Simulation summary

Zn3SeS2 in I-4m2
functional: HSE06 hybrid DFT
calculated least direct gap: 2.94 eV
calculated band gap with spin-orbit coupling: 2.85 eV

antimony selenide (Sb2Se3) in #166
functional: HSE06+D3
density: 6.27 g/cm³
energy above competing phases: 21 meV/atom
experiment: Sb2Se3 (orthorhombic, Pnma): density 5.81 g/cm³

Hf2Lu4C5 in #12
functional: r2SCAN meta-GGA
formation energy: -0.67 eV/atom

Pd11Ba8 in #166
functional: r2SCAN meta-GGA
calculated band gap: 0.00 eV

WNaO3(110) surface in #127
functional: r2SCAN meta-GGA
surface energy: 1.22 J/m2

CO2Te2F12(150) surface in #12
functional: r²SCAN+rVV10
surface energy: 0.12 J/m2

ordered K0.25Na0.75MgH3 in #204
functional: r2SCAN meta-GGA
shear modulus: 31 GPa
Young's modulus: 74 GPa

PdZrLi in #129, point defect H_i
functional: r2SCAN meta-GGA
binding energy of one added H atom: 0.88 eV
volume that one added H atom takes up: 3.0 Å³
change of the cell's net moment with one H atom added: 0.00 μB

chalcopyrite CdGeAs2 in I-42d
functional: r2SCAN meta-GGA
magnetic moment: 0.00 μB/atom

MgHfGe3O9 in R-3, (0001) surface
functional: r2SCAN meta-GGA
surface energy: 1.10 J/m2

YCaBaKTe4 in #10, neutral point defect v_Te, under tellurium-rich conditions
functional: r²SCAN+rVV10
formation energy: 4.36 eV

LiSrGaO3 in Cc
functional: r2SCAN meta-GGA
density: 4.36 g/cm³
energy above competing phases: 30 meV/atom
cohesive energy: 4.90 eV/atom

ReMo5YSe8 in #1
functional: r2SCAN meta-GGA
density: 7.25 g/cm³
cohesive energy: 4.83 eV/atom

MoO5As in #62
functional: r²SCAN+U
calculated least direct gap: 1.92 eV

Ba3P2Te6 in #167
functional: r2SCAN meta-GGA
formation energy: -1.04 eV/atom

Be2BPN4 in #121
functional: r2SCAN meta-GGA
bulk modulus: 280 GPa

AlCoY in #62
functional: a learned potential, on a structure that the potential relaxed and DFT didn't
volume by a learned potential, on a structure that it relaxed and DFT didn't: 17.80 Å³ per atom
formation energy by a learned potential, on a structure that it relaxed and DFT didn't: -0.456 eV per atom
energy above rivals by a learned potential, on a structure that it relaxed and DFT didn't: 18 meV per atom

Cu2PdCo12 in #12
functional: r2SCAN meta-GGA
formation energy: 0.03 eV/atom

Cu3FeS4 in I-42m
functional: r²SCAN+rVV10
shear modulus: 21 GPa
Young's modulus: 58 GPa

TiSi8N12 in P21/m, (10-1) surface
functional: r2SCAN meta-GGA
surface energy: 2.21 J/m2

DyTaO4 in C2/c, (010) surface, against: InP
functional: band alignment (HSE06, as a correction to r²SCAN)
remark: 4f levels left out
barrier for electrons from InP by HSE06: 1.30 eV
barrier for holes from InP by HSE06: 3.06 eV
limiting barrier from InP by HSE06 at the most stable face: 1.30 eV

ReBi3BaNaKO13 in #147
functional: vdW-DF-cx
volume: 16.6 Å³/atom

Al2PdFe2B2 in #65
functional: r2SCAN meta-GGA
density: 6.60 g/cm³
energy above competing phases: 31 meV/atom
cohesive energy: 5.18 eV/atom
states at Fermi level: 0.27 per eV per atom

Ti4SiB6 in #187
functional: r2SCAN meta-GGA
formation energy: -1.01 eV/atom

NiY2Si3Se(010) surface in #63, spin-unpolarized
functional: r2SCAN meta-GGA
surface energy: 0.42 J/m2

TiZr3O in #221
functional: RPA on RPBE's orbitals, for r²SCAN+rVV10's lowest face
surface energy by the RPA: 1.79 J/m²

Sn2InSb in #122
functional: r²SCAN+rVV10
magnetic moment: 0.00 μB/atom

Cu4SrK2O8 in #71
functional: r2SCAN meta-GGA
volume: 15.3 Å³/atom

CoLi3N2 in #72
functional: r2SCAN meta-GGA
formation energy: -0.40 eV/atom

ScCu2YS4 in #11
functional: r2SCAN meta-GGA
magnetic moment: 0.00 μB/atom

ZrGeTe in P4/nmm, no spin
functional: r2SCAN meta-GGA
volume: 23.9 Å³/atom
experiment: ZrGeTe (P4/nmm): volume 21.42 Å³/atom (diffraction)

BaTi3O7 in C2/c, interstitial H
functional: the study of a defect (r²SCAN, against HSE06's band edges, with one trapped carrier's self-interaction removed)
defect's formation energy in mid-gap, under the growth that favours it: -0.38 eV